DFT results

[HSE12s] Co₃Ni₃Cu (space group Cm): magnetic moment = 1.26 μ_B/atom
[rev-vdW-DF2] PbSnO3 (space group R-3c): median optical excitation energy = 5.943 eV, energy relative to the Fd3̄m phase = -102.1 meV atom⁻¹
[PBEsol] La2FeAlO6 (space group C2/m), +1% biaxial strain in the (001) plane: average volume per atom = 11.5 Å^3/atom
[r²SCAN] SnSb₃ (space group R3̄m), +2% strain along the [112̄0] axis, no transverse cell relaxation: average nearest-neighbor distance = 2.909 Å, shortest center-to-vertex distance in the Sn coordination polyhedron = 2.996 Å, largest Sn–ligand distance in the first coordination shell = 3.361 Å
[HSE06] CdZnGeSe4 (space group I-4) (remark: doubtful): hole effective mass (harmonic mean over directions) = 0.377 m_e
[r²SCAN] Cs₂CaCu₂S₄ (space group C2/m): compression modulus = 31 GPa
[PET-OMat-S (machine-learned potential)] V₃IrN (space group Pm3̄m): lowest optical-branch frequency at the BZ center (negative for an imaginary mode) = 117.4 cm^-1
[SevenNet-0 (machine-learned potential)] BaSrSe₂O₈ (space group P3̄m1), same cell size and shape as BaSrS₂O₈: GH = 15.55 GPa, E_VRH = 43.46 GPa, C11 = 94.35 GPa, C12 = 61.12 GPa, C13 = 54.44 GPa, C33 = 103.9 GPa
[r²SCAN] Ta₂Nb₂Ru₅Co (space group Cm), Cm atomic arrangement with 80% mixed pairs: N(E) within ~0.4 eV of EF = 0.574 states/eV per atom
[PET-MAD-S 1.6 (machine-learned potential)] TaPt6Pb (space group Amm2), -1% biaxial strain in the (100) plane: average volume per atom = 16.4 Å^3/atom
[HSE06] Zn₄Mg₃Se₃Te₄ (space group R3m): calculated minimum vertical band gap = 1.492 eV
[MACE-MPA-0 (machine-learned potential)] IrRu4Ni3 (space group P2/m): average volume per atom = 13.0 Å^3/atom
[r²SCAN] TiO₂ (space group P6₃/mmc): average volume per atom = 24.3 Å^3/atom [experiment: TiO2 (P42/mnm): volume 10.40 Å³/atom (diffraction)]
[r²SCAN] Cd₄SSeTe₂ (space group P4̄m2) (remark: doubtful: it includes the strain energy of another functional's geometry): enthalpy of formation = -0.65 eV atom⁻¹
[rev-vdW-DF2] AuCl₃ (space group P2₁/c): average volume per atom = 26.3 Å^3/atom [experiment: volume 26.81 Å³/atom (diffraction)]
[WC] filled skutterudite CaFe₄Sb₁₂, ferromagnetic: N(E) within ~0.4 eV of EF = 0.711 states/eV per atom, spin polarization near the Fermi level = -44.31 %, highest spin magnetic moment among all atomic sites = 0.512 Bohr magnetons